Simulation summary

Compound & Symmetry & System & Method & Remark & Result & experiment \\
\hline
C10H6Cl2N2S2 & P-1 & under an applied pressure of 3 GPa & HSE06+D3 & - & average electron effective mass 0.81 m₀ & - \\
Cu4Ti3 & I4/mmm & under uniaxial strain of -0.75% in the [110] direction & PET-OMat-S (machine-learned potential) & - & average volume per atom 13.9 Å^3/atom & unstrained Cu4Ti3 (I4/mmm): volume 13.86 Å³/atom (diffraction) \\
InN8ScY6 & C2/m & - & r2SCAN & - & theoretical band gap Eg 0.92 eV & - \\
Ni3Se4 & Fd-3m & (001) plane strained biaxially by +1.5%, remaining dimensions unchanged & OFR2 & - & DOS within ~0.4 eV of EF 0.659 states/eV per atom & - \\
hexagonal GaInO3 & - & [11-20]–[0001] shear strain: +2.25% & HSE06 & - & mean nearest-neighbour (NN) spacing 1.988 Å; shortest Ga–neighbor distance in the first coordination shell 1.918 Å; longest Ga bond length in the first coordination shell 1.965 Å & - \\
AlRh2Ti & Fm-3m & in the unit cell of TiCo2Al & MACE-MPA-0 (machine-learned potential) & - & B0 345 GPa & - \\
AlBiF6 & R-3 & - & SevenNet-0 (machine-learned potential) & - & B0 20 GPa & - \\
Cd5Se2Te5Zn2 & R3m & under uniaxial strain of +2.4% in the [0001] direction & PBEsol & - & strain energy 3.178 meV per atom; uniaxial stress (tension positive) 1.480 GPa & - \\
TiZr6Bi & P-3 & - & PBEsol & - & average volume per atom 21.7 Å^3/atom & - \\
Sn3SeTe2 & P-3m1 & P3m1 order with 17% unlike pairs & r2SCAN & - & average volume per atom 30.5 Å^3/atom & - \\
GeLiNaO6Te & R3 & - & HSE06 & - & average electron effective mass 0.48 m₀ & - \\
BiCa2O6Sb & R-3 & - & LDA & - & heat of formation -2.38 eV atom⁻¹ & - \\
Be2CuScTe4 & I-42m & on the lattice of Be2CuGaTe4 & HSE06 & - & theoretical lowest direct band-gap energy E_dir 2.083 eV; shear modulus (VRH average) 15.22 GPa; Hill-averaged Young's modulus 42.54 GPa; elastic stiffness constant C11 85.12 GPa; elastic stiffness constant C12 53.18 GPa; elastic stiffness constant C13 64.46 GPa & - \\
CuInSnTeSe3 & P1 & +1.2% uniaxial strain along [010] & PBEsol & - & strain energy 0.290 meV per atom; uniaxial stress (tension positive) 0.330 GPa & - \\
MgSc2Se2Te2 & C2 & - & HSE03 & - & theoretical lowest direct band-gap energy E_dir 2.291 eV; hole effective mass (harmonic mean over directions) 1.529 m₀ & - \\
BeTl2GeTe4 & I-42m & I-42m order with 33% unlike pairs & vdW-DF2 & doubtful: it includes the strain energy of another functional's geometry & heat of formation -0.15 eV atom⁻¹ & - \\